DFT results

| Crystal | Symmetry | System | Method | Remark | Result | expt. |
|---|---|---|---|---|---|---|
| monoclinic Pb<sub>2</sub>Sn<sub>2</sub>S<sub>2</sub>TeSe | #6 | 1:1 superlattice | DFT-PBEsol | - | formation energy -0.44 eV per atom | - |
| 3R-MoSSe | #160 | - | PBE+D3(BJ) | - | mean electron effective mass 0.59 electron masses | - |
| LiSbS3 | R3c | - | PBE0@PBE | - | calculated band gap 1.83 eV | - |
| rhombohedral Bi<sub>2</sub>ScAlO<sub>6</sub> | #146 | 2:2 superlattice | DFT-PBEsol | - | calculated band gap 2.91 eV | - |
| monoclinic SnGe<sub>3</sub>Se<sub>4</sub> | #8 | - | DFT-HSE06 | doubtful: the gap is so narrow that the bands may be crossed or inverted | calculated band gap 0.06 eV | - |
| MnAs | Pnma | - | DFT-PBEsol | - | net magnetic moment 0.80 μB per atom | MnAs (phase not stated): saturation moment per atom = 1.7 μB (extrapolated to 50 at.% As and 0 K) |
| MoTe<sub>2</sub> | - | freestanding sheet | DFT (LDA) | - | calculated smallest direct gap 1.249 eV | - |
| InGaSSe | - | freestanding sheet, bilayer, parallel stacking, Se over Ga | HSE06@PBE | - | calculated smallest direct gap 1.950 eV | - |
| tetragonal HfTiPdZn | #99 | 1:1 superlattice | MACE-MPA-0 (machine-learned potential) | - | formation energy -0.37 eV per atom | - |
| monoclinic Pb<sub>3</sub>CdTe<sub>2</sub>Se<sub>2</sub> | #11 | 2:2 superlattice | DFT-PBEsol | - | volume 29.2 Å³ per atom | - |
| trigonal ZnMnS<sub>2</sub> | #156 | - | DFT (LDA) | - | calculated band gap 0.32 eV | - |
| hexagonal MoWRu<sub>4</sub>Co<sub>2</sub> | #187 | 2:2 superlattice | DFT-PBE | - | volume 13.7 Å³ per atom | - |
| monoclinic Zr<sub>2</sub>S<sub>3</sub>Te | #5 | - | DFT-PBEsol | - | mean electron effective mass 0.96 electron masses | - |
| orthorhombic FeNiB<sub>2</sub> | #26 | - | PET-OMat-S (machine-learned potential) | - | formation energy -0.30 eV per atom | - |
| GeBi<sub>2</sub>Te<sub>4</sub> | - | freestanding sheet | DFT-HSE06 | - | calculated smallest direct gap 0.885 eV | - |
| tetragonal HfSnGeSiO<sub>8</sub> | #82 | 1:1 superlattice | MACE-MPA-0 (machine-learned potential) | - | bulk modulus 197 GPa | - |
| tetragonal TiVCo<sub>4</sub>Sn<sub>2</sub> | #129 | 2:2 superlattice | DFT-PBEsol | - | net magnetic moment 0.61 μB per atom | - |
| InTe | - | freestanding sheet | PBE+D3(BJ) | - | ionization potential 5.46 eV | - |
| WS<sub>2</sub> | - | freestanding sheet, two monolayers in the same orientation, sulfur above sulfur | r²SCAN+rVV10+SOC | - | calculated smallest direct gap 1.765 eV | - |
| GaAlS3 | Cc | - | GW (G₀W₀@PBE) | - | calculated band gap 3.45 eV | - |
| hexagonal Ti<sub>2</sub>TaCrC<sub>2</sub> | #194 | - | WC | - | density of states within about 0.4 eV of the Fermi level 0.533 states/eV per atom; spin polarisation near the Fermi level 2.38 %; largest spin moment on one atom 2.350 μB | - |
| tetragonal PbZrO<sub>3</sub> | #99 | - | DFT-PBE | - | volume 14.9 Å³ per atom | PbZrO3 (Pbam): volume = 14.25 Å³/atom (300 K, diffraction) |
| Ta2W2Se7S | Cm | 1 + 1 superlattice | DFT (LDA) | doubtful: it includes the strain energy of another functional's geometry | formation energy -0.73 eV per atom | - |
| monoclinic Hf<sub>2</sub>S<sub>2</sub>SeTe | #8 | - | r²SCAN+D3(BJ) | - | density of states within about 0.4 eV of the Fermi level 0.153 states/eV per atom | - |
| SnGeSTe | P4mm | - | DFT-PBEsol | - | density 5.594 g/cm³; mean distance to the nearest neighbour 2.673 Å; lattice constant a 4.112 Å; lattice constant c 6.162 Å; mean distance from S to its nearest neighbour 2.418 Å | - |
| GeSb<sub>2</sub>S<sub>4</sub> | - | freestanding sheet, two monolayers in the same orientation, sulfur above sulfur | DFT (LDA) | - | binding energy of the two layers 0.127 J/m² | - |
| trigonal CoNiCu | #156 | - | DFT-PBE | - | net magnetic moment 0.71 μB per atom | - |
| ZrCl | - | sheet, two layers, parallel, Cl over Zr | PBE+D3(BJ) | - | lattice constant a 3.396 Å; mean distance to the nearest neighbour 2.622 Å; height between the outermost atoms 14.73 Å; spacing of the two layers' centres 8.869 Å | - |
| monoclinic MgGeO<sub>3</sub> | #8 | - | DFT-PBE | doubtful: it includes the strain energy of another functional's geometry | formation energy -1.91 eV per atom | MgGeO3 (phase not stated): formation enthalpy = -1208.3 kJ/mol (298 K) |
| TaS<sub>2</sub> | - | freestanding sheet, bilayer, parallel stacking, S over Ta | PBE+D3(BJ) | - | lattice constant a 3.336 Å; mean distance to the nearest neighbour 2.468 Å; height between the outermost atoms 9.060 Å; spacing of the two layers' centres 5.970 Å | - |
| orthorhombic LaNiC<sub>2</sub> | #38 | - | DFT-PBE | - | lattice constant a 4.002 Å; lattice constant b 4.568 Å; lattice constant c 6.132 Å; density 6.566 g/cm³; mean distance to the nearest neighbour 1.877 Å; mean distance from La to its 14 nearest neighbours 2.947 Å | a = 3.957, b = 4.561, c = 6.199 Å (orthorhombic CeNiC2 type, 300 K, neutron powder diffraction, on the paper's own axes) |
| tetragonal FeW | #129 | 2:2 superlattice | DFT-PBEsol | not the ground state | resistivity times mean free path, ρλ (mean over directions) 8.163 10⁻¹⁶ Ω m²; resistivity times mean free path, ρλ (in the basal plane) 8.348 10⁻¹⁶ Ω m²; resistivity times mean free path, ρλ (along c) 7.817 10⁻¹⁶ Ω m² | - |